Formula	Space group	System	Method	Remark	E_vac − E_CBM [eV]	experiment
ordered Sn0.5Ge0.5Se	#11	two-dimensional crystal, 1-layer-thick film	DFT-PBEsol	-	4.1	-
InAlSb2	P3m1	(11-20) surface, 4.5 Å film	rSCAN	-	3.8	-
Sb2Te3	-	sheet	HSE06@PBE	-	4.0	-
ytterbium telluride (YbTe)	#225	(001) facet, 6.2 Å thick film	r²SCAN+D4	4f levels left out	2.9	-
(11-20) ordered In0.5Ga0.5P0.5As0.5 surface	#156	8.1 Å thick film	PBE+D4	-	3.7	-
(110) zircon-type hafnium silicate surface	-	4.7 Å thick film	HSE06@PBE	-	3.4	-
MoO3-II	P21/m	sheet, 1 layer	rev-vdW-DF2	-	7.0	MoO3 (Pnma): electron affinity 6.4 eV
MoSeTe	#164	two-dimensional crystal, 4L	DFT (r2SCAN)	-	4.5	-
Janus PtSSe	#156	two-dimensional crystal, 2L	DFT (LDA)	doubtful	5.5	-
wurtzite InSb	P63mc	(10-10) surface, 4.1 Å film	DFT-PBE	-	3.7	InSb (cubic, F-43m): electron affinity 4.59 eV
FeCl3	-	sheet	DFT-PBE	not the ground state	6.8	-
Ga3P2As	P3m1	(11-20) surface, 5.8 Å film	DFT (LDA)	-	5.2	-
BiSbSe3	R3m	sheet, 2 layers	DFT (LDA)	-	5.3	-
WMoSe4	Pmma	sheet, 1 layer	DFT-PBE	-	3.6	-
aluminum chloride (AlCl3)	#12	two-dimensional crystal, 2L	r²SCAN+D4	-	2.1	-
(110) YLuN2 surface	#123	7.1 Å thick film	DFT (LDA)	-	3.3	-
(010) Ge2N2O surface	#36	11.7 Å thick film	DFT (LDA)	-	5.2	-
zirconium diselenide (ZrSe2)	#29	(100) facet, 10.0 Å thick film	rSCAN	-	3.2	ZrSe2 (P-3m1): electron affinity 5.02 eV ((001) face, photoemission threshold minus known band gap)
(010) Ge2SiN4 surface	#11	4.6 Å thick film	DFT-PBEsol	-	5.5	-
Janus SnSSe	-	two-dimensional crystal, 5L	rev-vdW-DF2	doubtful	6.3	-
(010) ordered In0.2Ga0.8P0.6As0.4 surface	#8	7.9 Å thick film	DFT (r2SCAN)	-	4.0	-
(100) ordered Cd0.6Hg0.4Se0.2Te0.8 surface	#119	4.6 Å thick film	WC	-	3.6	-
BiSbTe3	P2/m	sheet, 1 layer	PBE+D3(BJ)	-	4.2	-
zincite (zinc oxide)	-	(10-10) facet, 8.4 Å thick film	DFT-PBEsol	-	4.8	electron affinity 4.6 eV (single crystal, (10-10) face, sputtered and annealed, extrapolated to time zero after annealing, ARUPS)